First-principles data

copper dialuminide [P3̄m1] / PBEsol / elastic modulus C33: 194.9 GPa / elastic modulus C44: 81.37 GPa / ν (Hill average): 0.267 / longitudinal sound velocity vl (polycrystalline): 6.298 km s⁻¹ / S-wave velocity of the polycrystalline material: 3.549 km s⁻¹ / θD^el: 483.8 K [measured: CuAl2 (I4/mcm): Poisson's ratio 0.34 (4.2 K, ultrasonic pulse-echo), Debye temperature 402 K (single crystal, from elastic constants, pulse-echo-overlap elastic constants at 4.2 K)]
zinc-blende ZnO, ε_biax = +2% in the (111) plane / Tersoff (force field) / strain energy Es: 6.501 meV atom⁻¹ / mean in-plane normal stress in the tension-positive convention: 4.420 GPa
TiNi₂Al [Fm3̄m] / r2SCAN / formation energy: -0.64 eV atom⁻¹
ordered KI₀.₇₅Br₀.₂₅ [Pm3̄m] / PBEsol / S-wave velocity of the polycrystalline material: 1.446 km s⁻¹ / θD^el: 138.7 K